First-principles data

According to HSE12s, Se-site S (site 3 of 3) in monoclinic La6GeSe5 (C2/m, no. 12) (1/15 substitution) has a density of states within about 0.4 eV of the Fermi level of 0.390 states/eV per atom. According to PET-OMat-S (machine-learned potential), Co-site Mn in tetragonal Sn2Co (I4/mcm, no. 140) (1/8 substitution) has a substitution energy of 0.2 eV. According to r2SCAN+rVV10+SOC, orthorhombic Pb5Se3Te2 (Immm, no. 71) (remark: doubtful: it includes the strain energy of another functional's geometry) has a formation energy of -0.5 eV/atom. At the DFT-PBEsol level, a neutral vacancy on the Ag sublattice in monoclinic AgRb2Cl7 (C2/m, no. 12) (relative to the pure elements, supercell of 40 atoms) shows a formation energy of 2.0 eV. According to DFT-r2SCAN, the orthorhombic Cu6Ag(010) surface (Immm, no. 71) (thickness t = 8.7 Å) has a work function of 4.4 eV. In the lab, bulk PtTe (R-3m) shows a band gap of 0 eV (a metal, no gap). According to HISS, the tetragonal PtTe(101) surface (P4_2/mmc, no. 131) (thickness t = 10.2 Å) has a computed band gap of 0.8 eV. At the GW (G0W0@r2SCAN) level, a neutral vacancy on the O sublattice in monoclinic AgNCO (P2_1/m, no. 11) (supercell size: 32 atoms) shows a computed widest gap near the Fermi level of 3.991 eV and a computed gap between filled and empty levels of 3.991 eV. According to DSH, O-site F (site 2 of 6) in monoclinic ZrHf5N4O6 (Cm, no. 8) (F doping level: 8.33%) has a computed gap between filled and empty levels of 0.000 eV. According to DFT-HSE06, the (11-20) surface of CaRhSb2 (R3m) (6.4 Å film) has a work function of 3.8 eV. According to HSEsol, a neutral vacancy on the B sublattice in tetragonal V5B2C (I4/mcm, no. 140) (supercell size: 32 atoms) has a density of states within about 0.4 eV of the Fermi level of 0.317 states/eV per atom. According to HISS, the orthorhombic Nb8Ge(100) surface (Fmmm, no. 69) (thickness t = 9.2 Å) has a work function of 4.4 eV. According to DFT-r2SCAN, monoclinic Pt2AsN3 (P2_1, no. 4) (remark: doubtful: it includes the strain energy of another functional's geometry) has an energy of mixing from PtN2 and PtAs2 in the Pa-3 structure of 307.3 meV/atom.